Calculated properties

Crystal, Symmetry, System, Theory, Remark, Result, experiment
ZrN, P63/mmc, +2.25% biaxial strain in the (10-10) plane, DFT (PBE), -, frequency of the lowest Γ-point optical mode (negative values denote imaginary frequencies) 150.7 cm⁻¹, -
rock-salt HfN, "Fm-3m, no. 225", -, PW91, -, density of states within about 0.2 eV of the Fermi energy 0.301 states/eV per atom; average v_F 10.99 10⁵ m/s, -
trigonal Hf4BNS2, "P-3m1, no. 164", -, PET-OMat-S (machine-learned potential), -, Hill shear modulus 105.2 GPa; Young's modulus E in the Hill approximation 257.7 GPa; C11 270.6 GPa; C12 90.98 GPa; C13 93.19 GPa; C33 312.0 GPa, -
monoclinic HfNb2MoN4, "P2/m, no. 10", -, PET-OMat-S (machine-learned potential), without LO-TO splitting, ω_max(Γ) 559 cm⁻¹, -
hexagonal InGaSe2, "P-6m2, no. 187", "(0001) biaxial strain, ε_∥ = +1.6%, ε_⊥ = 0", PBEsol+D3(BJ), -, computed E_g 0.30 eV, -
orthorhombic Hf2ZrSiO8, "Pmm2, no. 25", using the Hf2ZrTiO8 cell parameters, GW (G0W0@PBE), -, "computed direct gap E_g,dir 2.634 eV", -
Mo6Fe4Co2B, Fd-3m, -, DFT (PBE), -, cell parameter a 10.91 angstrom, -
GaSb, -, "uniaxial ε_[111] = +3%, ε_⊥ = 0", MACE-MPA-0 (machine-learned potential), -, frequency of the lowest Γ-point optical mode (negative values denote imaginary frequencies) 188.8 cm⁻¹, -
matlockite PbFCl, -, (001)-plane biaxial strain: +1.5%, WC, -, electron band mass 0.45 m₀, -
tetragonal Sr2SnHfO6, "P4/mmm, no. 123", at a pressure of 8 GPa, r2SCAN meta-GGA, -, computed E_g 4.01 eV, -
trigonal PbSi5C6, "P3m1, no. 156", -, PET-OMat-S (machine-learned potential), -, C44 107.0 GPa, -
MnNiMo2O8, C2/m, -, PBE+U, -, net magnetic moment μ 0.58 Bohr magnetons per atom, -
cubic MgCl2, "Fm-3m, no. 225", -, HSE06@PBE, -, computed E_g 4.74 eV, MgCl2 (R-3m): band gap 7.5 eV (estimated from Cl K X-ray emission and absorption spectra)
WMoS2Se2, P3m1, +1.5% biaxial strain in the (0001) plane, PBE+D3(BJ), doubtful, electron band mass 0.61 m₀, -
TaMoN, P3m1, -, SevenNet-l3i5 (machine-learned potential), -, frequency of the lowest Γ-point optical mode (negative values denote imaginary frequencies) 97.61 cm⁻¹, -
cubic SrNi3Mn4O12, "Im-3, no. 204", -, PBE+U, -, E_form -1.75 eV/atom, -
cubic Sn4Se3S, "Pm-3m, no. 221", -, MACE-MPA-0 (machine-learned potential), -, compression modulus 50 GPa, -
orthorhombic SrPbCuO3, "Imm2, no. 44", at a pressure of 2.5 GPa, PBE+D3, -, density of states within about 0.2 eV of the Fermi energy 0.130 states/eV per atom, -
B4 MgO, -, -, PBE+U, -, volume 12.2 Å³ per atom, "MgO (Fm-3m): volume 9.35 Å³/atom (300 K, diffraction)"
SrMgF4, P4/mmm, -, HSE06 hybrid DFT, -, computed E_g 7.79 eV, -
orthorhombic Ge3Si5, "Amm2, no. 38", -, DFT (PBEsol), -, volume 21.0 Å³ per atom, -
monoclinic TaNbW2As8, "Cm, no. 8", (100)-plane biaxial strain: -1%, DFT (PBEsol), -, volume 17.0 Å³ per atom, -
Hf3ZrMoWN6, R3, +1.2% biaxial strain in the (0001) plane, DFT (PBEsol), -, volume 11.3 Å³ per atom, -
trigonal HfSiC2, "P3m1, no. 156", -, r2SCAN meta-GGA, -, frequency of the lowest Γ-point optical mode (negative values denote imaginary frequencies) 36.99 cm⁻¹; mean high-frequency relative permittivity 10.09; direction-averaged n(0) 3.177, -
rhombohedral Sn5Ge4Pb, "R3m, no. 160", -, SevenNet-l3i5 (machine-learned potential), -, compression modulus 43 GPa, -
orthorhombic Hf3TiS8, "Pmm2, no. 25", -, MACE-MPA-0 (machine-learned potential), -, volume 26.0 Å³ per atom, -
cubic La2TiNiO6, "Fm-3m, no. 225", -, PBEsol+U, -, net magnetic moment μ 0.20 Bohr magnetons per atom, -
monoclinic InGaAl2N4, "Cm, no. 8", -, DFT (PBE), -, volume 12.1 Å³ per atom, -
orthorhombic MnFe2Ni3, "Pmma, no. 51", -, PET-OMat-S (machine-learned potential), -, volume 11.3 Å³ per atom, -
rhombohedral GeSi7, "R3, no. 146", -, DFT (PBE), -, density of states within about 0.2 eV of the Fermi energy 0.110 states/eV per atom, -
K2VBiO6, P4/mmm, at 4 GPa, SevenNet-0 (machine-learned potential), -, volume 13.2 Å³ per atom, -
Ti3C2Si MAX phase, -, uniaxial strain ∥ [1-100]: -0.5%, DFT (PBEsol), -, volume 11.7 Å³ per atom, unstrained Ti3C2Si (P63/mmc): volume 11.96 Å³/atom (diffraction)